First-principles data

We ran r²SCAN on MnBi2O6 (P-31m) (remark: doubtful: the cell's symmetry or starting geometry may have kept it from a lower structure) and found that its volume is 12.5 Å³/atom.
When B2Al5P7 (R3m) is calculated with r²SCAN, the volume is 18.0 Å³/atom.
We ran CHGNet 0.3.0+D3(BJ) (machine-learned potential) on C2H4N4 (P21/c, no. 14) (under 0.5 GPa) and found that its volume is 9.8 Å³/atom. As measured, C2H4N4 (P21/c) at ambient pressure has a volume of 10.72 Å³/atom (200 K, diffraction).
We ran r²SCAN on ordered Mg0.6Hg0.2Zn0.2S (R3m, no. 160) ((11-20)-plane biaxial strain: +1.5%) and found that its volume is 23.0 Å³/atom.
We ran DFT-LDA on Pb3SeTe2 (P-3m1) and found that its volume is 30.6 Å³/atom.
We ran GGA-PBEsol on the Sr-Cd-Sn compound SrCd2Sn2 (P21/m, no. 11) and found that its volume is 27.4 Å³/atom.
When the beryllium mercury sulfide Be3HgS4 (P-43m, no. 215) is calculated with GGA-PBEsol, the volume is 16.6 Å³/atom.
We ran MACE-MPA-0 (machine-learned potential) on the Er-Zr-Co compound ErZrCo2 (Amm2, no. 38) and found that its volume is 17.9 Å³/atom.
When ScSiGe (Cmcm, no. 63) is calculated with r²SCAN, the volume is 17.6 Å³/atom.
We ran MACE-MPA-0 (machine-learned potential) on the cesium magnesium germanide Cs2MgGe (Cmcm, no. 63) and found that its volume is 44.6 Å³/atom.
When Hf2Nb3MoN6 (Amm2) (-2% biaxial strain in the (001) plane) is calculated with GGA-PBEsol, the volume is 10.4 Å³/atom.
When MnNiTe2O8 (P-3m1, no. 164) is calculated with HSE (remark: doubtful: the run may have ended in a false, metastable or unconverged electronic or spin state), the volume is 13.2 Å³/atom.
When the scandium copper sulfide ScCuS2 (R-3m, no. 166) is calculated with r²SCAN, the volume is 21.8 Å³/atom. As measured, ScCuS2 (P3m1) has a volume of 18.40 Å³/atom (diffraction).
We ran MACE-MPA-0 (machine-learned potential) on Cu2ZnSiS4 (Pmn21) and found that its volume is 18.5 Å³/atom. Experimentally, it has a volume of 18.26 Å³/atom (296 K, diffraction).
We ran PET-MAD-S 1.6+D3(BJ) (machine-learned potential) on BaAsBS4 (C2/m, no. 12) and found that its volume is 24.9 Å³/atom.
When the niobium chromium osmium boride Nb4CrOsB4 (P4/m, no. 83) is calculated with GGA-PBEsol, the volume is 11.4 Å³/atom.